Calculated properties

We ran r2SCAN on Mg_Ga[0] (4-fold site) in MgZnGa4O8 (space group C2/m) (28 atoms/cell) and found that its net magnetic moment of the simulation cell (spin only) is 1 Bohr magnetons and its max. atomic spin moment m_s is 0.209 Bohr magnetons.
We ran r2SCAN on Zr3TiNb2Sn2Pb (space group Amm2) and found that its calculated band-gap energy is 0.00 eV.
When CsTaAsPO8 (space group Cm) is calculated with HSE06, the calculated band-gap energy is 5.19 eV.
When As_Al[0] (site 2 of 3) in Ga2Al3P4As (space group Imm2) (30-atom supercell, referenced to the pure elements) is calculated with MS-B86bl (remark: doubtful: it includes the strain energy of another functional's geometry), the E_form is 2.81 eV.
When the (11-20) surface of YPdAs (space group P63mc) (6.4 Å film) is calculated with r2SCAN, the ionisation energy is 4.20 eV.
We ran PBEsol on Cr3Ni5 (space group Cmmm) (remark: doubtful) and found that its DOS within ~0.4 eV of E_F is 1.244 states/eV per atom, its spin polarisation near the Fermi level is 33.44 % and its max. atomic spin moment m_s is 1.564 Bohr magnetons.
We ran HSE06 on TiTa2W8 (space group C2/m) and found that its calculated band-gap energy is 0.00 eV.
When the (110) surface of CsBr2 (space group I4/mmm) (10.3 Å film) is calculated with HSE06, the E_surf is 0.07 J/m^2.
When SrEuAg2Cu2Ge4 (space group C222) is calculated with PBEsol, the net magnetic moment μ is 0.67 Bohr magnetons per atom.
When VPtPd6 (space group P4/mmm) is calculated with r2SCAN, the net magnetic moment μ is 0.00 Bohr magnetons per atom.
We ran LDA on Se_i[0] in ZrTi4Se10 (space group P-3m1) (45-atom supercell, referenced to the pure elements) (remark: doubtful: it includes the strain energy of another functional's geometry) and found that its E_form is 1.07 eV.
When the (001) surface of LaNiCu2 (space group P-1) (6.0 Å film) is calculated with AM05, the workfunction is 3.77 eV.
When Rh_V[0] in VRh2Pt (space group Ama2) (32 atoms/cell) is calculated with r2SCAN, the mean outward NN displacement Δr around the defect is 0.022 angstrom and the displacement d_max of the most displaced host atom is 0.043 angstrom.
We ran r2SCAN on FeAsO4 (space group Pmn21) (remark: not the ground state) and found that its E_form is -1.41 eV per atom. Experiment gives FeAsO4 (P21/c) a formation enthalpy of -899 kJ/mol (298.15 K, calorimetry).
We ran HSEsol on PtAgCu8Al2 (space group P1) and found that its DOS within ~0.4 eV of E_F is 0.220 states/eV per atom.
When MgHf3N4 (space group Pm-3m) is calculated with OFR2, the DOS within ~0.4 eV of E_F is 0.171 states/eV per atom.
When Bi_Se (next to 3 Pd) in a sheet of PdSnSe3 (on 1 of 12 sublattice sites) is calculated with r2SCAN (remark: doubtful: the average over energy may be far from the value at the Fermi level itself, and can even change the other way), the DOS within ~0.4 eV of E_F is 0.313 states/eV per atom.
When Rb2GeBr2I2 (space group I4/mmm) is calculated with TM (remark: doubtful: it includes the strain energy of another functional's geometry), the E_form is -1.34 eV per atom.
We ran r2SCAN+SOC on a Ti3Ir(010) slab (space group Immm) (film 4.4 angstroms in thickness) and found that its workfunction is 4.31 eV.
When Hf_Zr in Zr4PtGa (space group I422) (on 1 of 16 sublattice sites) is calculated with BEEF-vdW, the DOS within ~0.4 eV of E_F is 1.113 states/eV per atom.
We ran r2SCAN on Al substituting for Ge (site 1 of 2) in YGe2NbO8 (space group I-4m2) (1 in 8) and found that its net magnetic moment of the simulation cell (spin only) is 0.998 Bohr magnetons and its max. atomic spin moment m_s is 0.049 Bohr magnetons.
When a neutral Rh-on-Sn antisite in RhSn4 (space group C2/m) (30-atom cell) is calculated with HSE06, the DOS within ~0.4 eV of E_F is 0.353 states/eV per atom.
We ran HSE06 on Te substituting for Bi (site 2 of 2) in La6As2SbBi3 (space group P-1) (1 in 9) (remark: doubtful: it includes the strain energy of another functional's geometry) and found that its substitutional energy is -1.68 eV.
We ran PET-OMat-S (machine-learned potential) on HfZr4Ag (space group P4/mmm) and found that its E_form is -0.03 eV per atom.